Simulation summary

* CaCu$_2$Al (R$\bar{3}$m, #166), (11$\bar{2}$0) face, 12.6 Å slab: PBEsol electronic density of states near the Fermi level (within about 0.2 eV) 0.573 states/eV per atom
* Ru$_2$PtCuAl$_2$ (P4/mmm, #123), (110) face, 6.4 Å slab: PBEsol electronic density of states near the Fermi level (within about 0.2 eV) 1.138 states/eV per atom
* Ni$_4$AgAl$_5$ (P4/mmm, #123), (110) face, 6.1 Å slab: r2SCAN average distance from each atom to its closest neighbor 2.466 Å, z$_{max}$ − z$_{min}$ of the slab's atomic positions 4.301 Å, separation of the closest pair of atoms 2.355 Å
* Ca$_2$Zn$_2$In (P4/mbm, #127), neutral O in an interstitial position ($\mathrm{O_{i}}$), periodic cell with 30 atoms: SG4 electronic density of states near the Fermi level (within about 0.4 eV) 0.546 states/eV per atom
* Nb$_3$Ag$_2$ (Fmmm, #69): r2SCAN electronic density of states near the Fermi level (within about 0.4 eV) 0.623 states/eV per atom, Voigt–Reuss–Hill shear modulus 58.16 GPa, Hill-averaged Young's modulus 154.8 GPa, Hill-averaged Poisson ratio 0.331, isotropic aggregate V$_P$ 4.980 km s⁻¹, transverse acoustic velocity v$_T$ in polycrystalline form 2.503 km s⁻¹
* Ca2SnO4 (Pbam), (100) surface, 11.5 Å film: optB88-vdW calculated minimum direct band gap 1.768 eV; vs expt.: bulk Ca2SnO4 (Pbam): band gap = 5.05 eV
* Y$_3$ScGeBiTe$_2$ (Pm, #6): PET-MAD-S 1.6 (machine-learned potential) volume per atom 28 Å^3/atom
* Mo5S3Se7 (Cm), sheet, 1 layer: HISS+SOC (remark: doubtful) VBM depth below vacuum 6.0 eV
* BaPdO$_3$ (C2/m, #12), (010) face, 8.4 Å slab: r2SCAN+D3(BJ) conduction band minimum below the vacuum level 4.0 eV
* Zr$_2$TiSe$_6$ (P$\bar{3}$m1, #164): rVV10 electronic density of states near the Fermi level (within about 0.4 eV) 0.276 states/eV per atom
* MnFe$_7$ (Cmmm, #65): HSE12s electronic density of states near the Fermi level (within about 0.2 eV) 0.449 states/eV per atom, spin polarization near the Fermi level -57.65 %, max. atomic spin moment m$_s$ 3.749 μB
* Cu4Sn (P4/nbm): rMS-RPBEl (remark: doubtful: it includes the strain energy of another functional's geometry) formation enthalpy 0.1 eV per atom
* PtNi$_5$Al$_6$ (Cmmm, #65), neutral vacancy on the Ni sublattice ($\mathrm{V_{Ni}}$) (site 2 of 3), 36-atom cell, chemical potentials of the pure elements: PET-OMat-S (machine-learned potential) defect formation enthalpy ΔH$_f$ 1.1 eV
* 2H-NbSe2 (P63/mmc), I substituting for Se, 1 in 16: r2SCAN+D3(BJ)-ATM (remark: doubtful: the cells may differ in a second way, such as a distortion that only some of them made, so their differences needn't come from the stated change) electronic density of states near the Fermi level (within about 0.4 eV) 0.564 states/eV per atom
* Pb$_3$O$_4$ (Pbam, #55), Cd atom occupying a Pb lattice site ($\mathrm{Cd_{Pb}}$) (site 2 of 2), 1/12 substitution: r2SCANh calculated width of the largest electronic gap close to E$_F$ 2.079 eV, calculated E$_{LUMO}$ − E$_{HOMO}$ 2.079 eV; vs expt.: undoped Pb3O4 (red lead, P42/mbc): band gap = 2.25 eV
* Sc$_6$Ag$_5$Sn (Immm, #71), (001) face, 21.7 Å slab: HSE06 vacuum work function 3.7 eV
* TaTi$_3$Si$_4$ (Cmc2$_1$, #36): r2SCAN crystal density 6.122 g/cm³, average distance from each atom to its closest neighbor 2.477 Å, lattice constant a 7.321 Å, unit-cell parameter b 9.989 Å, c-axis length 6.481 Å, mean interatomic distance between titanium and its 7 nearest neighbouring atoms 2.620 Å
* 2H delafossite CuAlO$_2$, Ru atom occupying an Al lattice site ($\mathrm{Ru_{Al}}$), 25% Ru substitution: PBEsol+DMFT maximum long-time d-shell magnetic moment in the paramagnetic phase 0.371 μB, instantaneous d-shell moment (maximum over sites) 1.361 μB
* TlMnAlF$_6$ (P312, #149): r2SCAN+rVV10 max. atomic spin moment m$_s$ 4.426 μB
* RbScHgBr$_6$ (P312, #149), (11$\bar{2}$0) face, 14.1 Å slab: HSEsol calculated VBM–CBM gap 3.5 eV
* MgYRh$_4$Sb$_2$ (R$\bar{3}$m, #166), (11$\bar{2}$0) face, 11.1 Å slab: MACE-MPA-0 (machine-learned potential) surface energy σ 1.1 J/m²
* Pb$_3$SnSe$_3$Te (Amm2, #38): HSE06 calculated E$_{LUMO}$ − E$_{HOMO}$ 0.193 eV
* YPt$_5$As (P4/mmm, #123), neutral Pt-on-As antisite ($\mathrm{Pt_{As}}$), 28-atom cell, chemical potentials of the pure elements: SCAN+rVV10 (remark: doubtful: it includes the strain energy of another functional's geometry) defect formation enthalpy ΔH$_f$ 1.8 eV
* La2PTe (R3m), (11-20) surface, 12.7 Å film: r2SCAN electronic density of states near the Fermi level (within about 0.2 eV) 0.517 states/eV per atom
* Y$_3$NiIn$_2$Ga$_3$ (P$\bar{6}$2m, #189), (10$\bar{1}$0) face, 6.1 Å slab: BEEF-vdW calculated VBM–CBM gap 0.0 eV
* Mn4ZnGaC2 (P-6m2), (11-20) surface, 7.1 Å film: HSE06 calculated VBM–CBM gap 0.0 eV
* Fe$_4$CoAl$_2$ (R$\bar{3}$m, #166), (0001) face, 5.8 Å slab: r2SCAN vacuum work function 4.3 eV
* NiF$_3$ (R$\bar{3}$, #148), (11$\bar{2}$0) face, 12.0 Å slab: HISS conduction band minimum below the vacuum level 8.9 eV
* CrPt$_5$ (P4/mmm, #123), (101) face, 10.6 Å slab: HSE06 calculated VBM–CBM gap 0.0 eV
* MgZr$_3$N (Pm$\bar{3}$m, #221), P atom occupying a N lattice site ($\mathrm{P_{N}}$), 1/8 substitution: PBEsol ΔE$_{sub}$ 2.7 eV
* fergusonite YTaO$_4$ (C2/c, #15): r2SCAN lattice constant a 6.989 Å, unit-cell parameter b 10.97 Å, c-axis length 5.059 Å; vs expt.: b = 10.922 Å (powder X-ray diffraction, on the paper's own axes)
* La$_3$RhPt$_2$Sn$_3$ (P$\bar{6}$2m, #189): PBEsol lowest zone-center optical phonon frequency (negative if imaginary) 80.78 cm-1